Simulation summary

formula, space group, method, volume [Å3/atom], measured
Ag3 Al2 Cu1, P3m1, r2SCAN+SOC, 15.9, -
Ni3 Ta4, P6/mmm, OFR2, 14.4, -
Ga2B6N5P3, P3m1, GFN1-xTB (tight binding), 9.8, -
Heusler ZrAu₂In, -, WC, 19.0, volume 19.05 Å³/atom (diffraction)